First-principles data

| crystal | space group | measured | method | result |
|---|---|---|---|---|
| SrPt2Sn2 | P4/nmm | - | DFT (r2SCAN) | real part of the relative permittivity at 633 nm -9.9; imaginary relative permittivity (2nk) at 633 nm 14 |
| FeMnTiV | F-43m, No. 216 | - | DFT (r2SCAN) | Ti 3d projected DOS at the Fermi level (states/eV per Ti atom) 0.55; V 3d projected DOS at the Fermi level (states/eV per V atom) 0.43; Mn 3d projected DOS at the Fermi level (states/eV per Mn atom) 0.55; Fe 3d projected DOS at the Fermi level (states/eV per Fe atom) 0.36 |
| AsAuSi | C2, No. 5 | - | DFT (r2SCAN) | ⟨V_Bader⟩(Au) 25.6 Å³; ⟨V_Bader⟩(Si) 14.5 Å³; ⟨V_Bader⟩(As) 21.9 Å³ |
| Nb2Ru9V | P4/mmm, No. 123 | - | DFT (r2SCAN) | D(E_F) 1.05 per eV per atom |
| AlNi4 | Imma, No. 74 | - | DFT (r2SCAN) | atomic volume 11.0 Å³/atom |
| RbPbPdF6 | Imma | - | DFT (r2SCAN) | ⟨V_Bader⟩(Rb) 28.0 Å³; ⟨V_Bader⟩(Pb) 21.4 Å³; ⟨V_Bader⟩(Pd) 12.4 Å³; ⟨V_Bader⟩(F) 15.9 Å³ |
| Al3Ti2Zr | Cmmm, No. 65 | - | DFT (r2SCAN) | E_f -0.46 eV per atom |
| CCrV | Fdd2, No. 43 | - | DFT (r2SCAN) | modulus of elasticity in shear 136 GPa; elastic modulus (E) 328 GPa; Poisson's ratio σ 0.21; crystal density 6.12 g/cc; bulk modulus 185 GPa; universal elastic anisotropy (A_U) 0.13 |
| PaPb2S6Y | R3, No. 146 | - | r²SCAN+rVV10 | splitting of the top two valence bands 0.09 eV |
| Pd6CuSb | C2/m | - | DFT (r2SCAN) | n(Pd 4d) per atom summed over filled states 9.4; palladium 4d band centre (filled states only, Fermi level at zero) -2.65 eV; n(Cu 3d) per atom summed over filled states 9.8; copper 3d band centre (filled states only, Fermi level at zero) -1.91 eV; n(Sb 5s) per atom summed over filled states 1.5; antimony 5s band centre (filled states only, Fermi level at zero) -10.29 eV |
| Au2Ga8Pd | C2/m, No. 12 | - | DFT (r2SCAN) | ρλ product along the least favorable axis 13.7 ×10⁻¹⁶ Ω m² |
| BiIn2Se4Sn | P2/m, No. 10 | - | r²SCAN+rVV10 | atomic volume 26.7 Å³/atom |
| C10H12Br4CuN2 | C2/c | - | r²SCAN+rVV10 | effective DOS N_v (T = 300 K) 9e+19 cm^-3; VB1–VB2 splitting in the spin channel of the VBM 0.00 eV; depth of the opposite-spin valence-band top below the VBM 0.12 eV |
| FeNiPd6 | P4/mmm, No. 123 | - | DFT (r2SCAN) | net magnetic moment μ 0.81 μB/atom |
| Ag2GaMnSe4 | I-4, No. 82 | - | hybrid DFT (HSE06) | calculated band-gap energy 0.00 eV |
| Cu2ZnGeSe2S2 | Fmm2 | Cu2ZnGeSe2S2 (alloy, I-4): band gap = 1.69 eV (film, external quantum efficiency edge) | hybrid DFT (HSE06) | calculated direct band gap 1.14 eV; calculated E_g (with SOC) 1.13 eV |